First-principles data

In the lab, Cd0.5Zn0.5S0.5Se0.5 (wurtzite, P63mc) shows a band gap of 2.43 eV (film, 300 K, optical transmission). DFT-LDA gives CdZnSSe (space group P3m1) a computed band gap of 0.61 eV.
MS-PBEl predicts that Cr$_2$Ta$_2$C$_3$ (space group C2/m) has a computed band gap of 0.00 eV.
HSE12s gives NbPt$_2$Zn$_3$ (space group P4/mmm) (in the NbNi$_2$Zn$_3$ lattice) a computed band gap of 0.00 eV.
Measurements on unstrained ScB2 (P6/mmm) find a band gap of 0 eV (a metal, no gap). OFR2 gives AlB2-type ScB2 (space group P6/mmm) (+3% uniaxial strain along [0001]) a computed band gap of 0.00 eV.
When GaP (P63mc) is measured, the band gap is 2.19 eV (nanostructure, film, 10 K, photoluminescence excitation). MS1 predicts that hexagonal gallium phosphide has a computed band gap of 1.84 eV.
r2SCAN+rVV10 gives WCo$_2$Ni (space group P4/mmm) a computed band gap of 0.00 eV.
HSE06 hybrid DFT gives BaTaP$_2$ (space group R-3m) a computed band gap of 0.00 eV.
As measured, AlP (F-43m) at ambient pressure has a band gap of 2.45 eV (300 K, indirect absorption edge). HSE06 hybrid DFT predicts that aluminum phosphide (space group I4/m) (pressurized to 1 GPa) (remark: doubtful: the cell isn't fully relaxed) has a computed band gap of 0.00 eV.
r2SCAN+rVV10 predicts that Pd4Ag (space group C2/m) has a computed band gap of 0.00 eV.
r2SCAN+D4+SOC gives Ag$_2$ZnSiTe$_4$ (space group I-42m) a computed band gap of 0.31 eV.
TM gives SrAu2GeS2Se2 (space group C2) a computed band gap of 0.89 eV.
TASK predicts that RbY$_2$TlSe$_4$ (space group P-6m2) has a computed band gap of 2.91 eV.
HSE06 hybrid DFT predicts that MnAg$_2$AuS$_4$ (space group I-42m) ((001) in-plane biaxial strain of +1%, no out-of-plane cell relaxation) has a computed band gap of 0.00 eV.
As measured, MgTe (F-43m) has a band gap of 3.5 eV (quoted in the Experimental column of Table 1). PBEsol+SOC gives magnesium telluride (space group F-43m) a computed band gap of 2.04 eV.
GW (G0W0 from r2SCAN) gives NaLiAl$_2$O$_4$ (space group R-3m) (superlattice with a 2 + 2 repeat) a computed band gap of 8.32 eV.
DFT-LDA predicts that ZnRh$_3$ (space group P-6m2) has a computed band gap of 0.00 eV.
GGA-PBEsol gives Cs$_2$RbTlPd$_2$S$_4$ (space group Cm) ([001]–[010] shear strain: +3.38%) a computed band gap of 1.14 eV.
GW (G0W0 from HSE06) predicts that Cs2AgTlCl4F2 (space group I4/mmm) has a computed band gap of 2.27 eV.
B1WC predicts that LuSc$_2$F$_9$ (space group R-3) has a computed band gap of 7.91 eV.
r2SCAN+rVV10 predicts that ZnN6 (space group P21/c) has a computed band gap of 3.88 eV.
Measurements on AlN (hexagonal, P63mc) find a band gap of 6.28 eV (0 K). r2SCANh predicts that B1 aluminum nitride has a computed band gap of 6.26 eV.
r2SCAN meta-GGA predicts that HfTi2Ag3 (space group P4/mmm) has a computed band gap of 0.00 eV.
TASK gives CaGa$_2$As$_2$O$_7$ (space group R32) a computed band gap of 5.34 eV.
HSE06@PBE predicts that K2GeF6 (space group Fm-3m) has a computed band gap of 8.72 eV.